{"compound": "CsKPdCl4", "space_group": "Pmmm", "system": "-3% biaxial strain in the (001) plane", "method": "DFT-PBEsol", "average volume per atom [Å3/atom]": 31.0}
{"compound": "F5K4Tl", "space_group": "I4, No. 79", "method": "DFT-HSE06", "calculated minimum direct band gap [eV]": 5.732}
{"compound": "ordered Cs0.75Rb1.25Te", "space_group": "Pm, No. 6", "method": "DFT-r2SCAN", "average distance between Cs and its 4 nearest neighbours [Å]": 3.827, "average distance between Rb and its 4 nearest neighbours [Å]": 3.793}
{"compound": "LiTiTe2", "space_group": "P-3m1", "method": "DFT-r2SCAN", "ρ_calc [g/cm³]": 5.380, "average distance from each atom to its closest neighbor [Å]": 2.859, "unit-cell parameter a [Å]": 4.003, "c-axis lattice parameter [Å]": 6.896, "mean Ti-site bond distance (CN = 6) [Å]": 2.833}
{"compound": "Ca3O7Ti2", "space_group": "I4/mmm, No. 139", "system": "on the lattice of Sr3Ti2O7", "method": "r2SCAN+D3(BJ)-ATM", "calculated minimum direct band gap [eV]": 2.675, "experiment": "unstrained Ca3O7Ti2 (Cmc21): band gap 3.94 eV (single crystal, 300 K, optical absorption)"}
{"compound": "Ca2LaAgF8", "space_group": "I4/mmm", "method": "DFT-r2SCAN", "remark": "doubtful", "mh* (harmonic average over directions) [m_e]": 7.567}
{"compound": "titanium dioxide", "space_group": "P2_1/c, No. 14", "method": "DFT-HSE06", "mean Ti-site bond distance (CN = 4) [Å]": 1.800}
{"compound": "Ca4Ga2IrRu3Si2", "space_group": "Fmm2, No. 42", "method": "r2SCAN+rVV10", "remark": "doubtful: it includes the strain energy of another functional's geometry", "formation energy per atom [eV atom⁻¹]": -0.60}
{"compound": "Ti3S4Se2", "space_group": "P3m1", "system": "on the lattice of Ge3S4Se2", "method": "r2SCAN+rVV10", "remark": "without LO-TO splitting", "top zone-centre optical mode [cm-1]": 379}
{"compound": "sodium arsenide", "space_group": "Pm-3m, No. 221", "method": "DFT-PBEsol", "ν_VRH": 0.301}
{"compound": "AlPt2SnSr", "space_group": "I-4m2, No. 119", "method": "DFT-PBEsol", "lowest ω_opt(Γ) (< 0 if imaginary) [cm-1]": 80.07, "phonon-limited basal-plane resistivity at room temperature [micro-ohm cm]": 11.50, "300 K lattice-scattering resistivity along c [micro-ohm cm]": 25.21, "total EPC strength λ": 0.395, "electron mean free path at room temperature [nm]": 8.920}
{"compound": "Al5P2AsBi2", "space_group": "I-4m2", "system": "on the lattice of Al5P2AsSb2", "method": "GW (G0W0@r2SCAN)", "calculated electronic band gap [eV]": 1.06}
{"compound": "CdCl4Cu2", "space_group": "P-42m, No. 111", "method": "r2SCAN+D3(BJ)", "remark": "without LO-TO splitting", "top zone-centre optical mode [cm-1]": 278}
{"compound": "CuGaMo2", "space_group": "Pmmm, No. 47", "system": "on the lattice of V2CuGa", "method": "DFT-PBEsol", "remark": "without LO-TO splitting", "top zone-centre optical mode [cm-1]": 313}
{"compound": "AlNiPtZn", "space_group": "I-4m2, No. 119", "method": "HSE12", "calculated electronic band gap [eV]": 0.00}
{"compound": "CoInMn2", "space_group": "P4mm, No. 99", "method": "DFT-HSE06", "remark": "doubtful: it relaxed to a cell whose proportions differ from the given one's by over 8%", "formation energy per atom [eV atom⁻¹]": -0.02}